Computed values

Crystal; Symmetry; System; Theory; Cell volume per atom [Å³/atom]; experimental value
CaLaAlO4; I4mm; -; r2SCAN meta-GGA; 12.1; -
RbAs; P2_12_12_1, orthorhombic; under an applied pressure of 3 GPa; PET-OMAD-S (machine-learned potential); 29.6; RbAs (P212121) at ambient pressure: volume = 34.27 Å³/atom (diffraction)
rock-salt CdS; Fm-3m; -; DFT (PBE); 21.0; CdS (F-43m): volume = 24.81 Å³/atom (diffraction)
zinc blende gallium(III) antimonide; F-43m, cubic; -; DFT-LDA; 27.7; -
BaSnN3; Pm-3m, cubic; under an applied pressure of 6 GPa; PET-MAD-S 1.6 (machine-learned potential); 14.6; -
Sn2WMoSe8; Imm2; -2.4% uniaxial strain along [001]; rev-vdW-DF2; 22.8; -
tetradymite-type Sb2SeTe2; -; (0001) in-plane biaxial strain of +1.6%; PET-OMAD-S+D3(BJ) (machine-learned potential); 28.2; unstrained Sb2SeTe2 (R-3m): volume = 30.32 Å³/atom (302 K, diffraction)
Co2CS; Pmn2_1, orthorhombic; (010) in-plane biaxial strain of -1.5%; DFT (PBE); 10.9; -
ordered Hf0.25Ti0.75Si; Pm, monoclinic; -; DFT-LDA; 14.8; -
Sn4S2TeSe; Pm; -; rVV10; 29.0; -
Nb2VN3; Pmn2_1, orthorhombic; -; DFT (PBE); 10.2; -
Pb3GeO4; Cm; -; DFT-LDA; 16.7; -
ordered In0.75Ga0.25Te; I422, tetragonal; (001) in-plane biaxial strain of +2.25%; DFT (PBEsol); 30.4; -
rock salt indium mononitride; -; -; DFT (PBEsol); 12.6; InN (P63mc): volume = 15.39 Å³/atom (diffraction)
InAgO; P4_222, tetragonal; -; DFT (PBE); 21.3; -
Zr4C3N; Pm-3m; -; DFT (PBEsol); 12.5; -
PbSrZr2O6; P4/mmm, tetragonal; under an applied pressure of 3 GPa; DFT (PBE); 14.3; -
Sr2PbO4 (strontium orthoplumbate); Pbam, orthorhombic; +0.75% uniaxial strain parallel to [100]; PET-OMat-S (machine-learned potential); 16.3; unstrained Sr2PbO4 (Pbam): volume = 15.47 Å³/atom (diffraction)
HgMg2S2Se; Imm2, orthorhombic; -; PW91; 26.0; -
HfGeSi2O8; Pmmm, orthorhombic; under an applied pressure of 10 GPa; DFT (PBEsol); 9.3; -
PbGeO4; Cmmm, orthorhombic; -; DFT (PBE); 12.0; -
Na2Au2TeSe; P4mm; at 1 GPa; r2SCAN meta-GGA; 22.7; -
ordered Ta0.4Nb0.6P; C2/m, monoclinic; -; DFT (PBEsol); 15.9; -
Nb2Cr2CN; P4mm; +3% uniaxial strain along [100]; DFT (PBEsol); 11.2; -
1T-titanium(IV) selenide; P-3m1, trigonal; -; PBE+D3(BJ); 20.5; volume = 21.80 Å³/atom (diffraction)
Hf7V; P-6m2, hexagonal; -; PET-OMAD-S (machine-learned potential); 20.7; -
InSbTe3; Immm, orthorhombic; -; MACE-MPA-0 (machine-learned potential); 32.5; -
anti-CdCl2-type cesium monoxide; -; under an applied pressure of 2 GPa; PET-OMat-S (machine-learned potential); 31.3; Cs2O (R-3m) at ambient pressure: volume = 33.10 Å³/atom (diffraction)
Be2BiI; P3m1, trigonal; -; PBE+D3(BJ); 25.1; -
Ru3RhCo2Al6; Cmmm, orthorhombic; -; PET-OMat-S (machine-learned potential); 12.9; -
ZrPtSi2; Pmn2_1, orthorhombic; (001) in-plane biaxial strain of +2.4%; DFT (PBEsol); 15.9; -
TiWN2; R-3m, rhombohedral; under an applied pressure of 3 GPa; DFT (PBE); 9.8; -